First-principles data

crystal & symmetry & case & method & result & lab value \\
\hline
rhombohedral Ge2C3 & R-3m & at 1.5 GPa & DFT (LDA) & V/N 10.4 Å^3/atom & - \\
CdI2-type MgBr2 & P-3m1 & -1% biaxial strain in the (0001) plane & GW (G0W0 from PBE) & calculated minimum direct band gap 6.577 eV & unstrained MgBr2 (P-3m1): band gap = 8.2 eV \\
hexagonal BAs & P63/mmc & - & r²SCAN+rVV10 & lowest zone-center optical phonon frequency (negative if imaginary) 30.17 cm-1 & - \\
NaBiF6 & Fm-3m & - & rev-vdW-DF2 & V/N 20.6 Å^3/atom & NaBiF6 (R-3): volume = 16.36 Å³/atom (diffraction) \\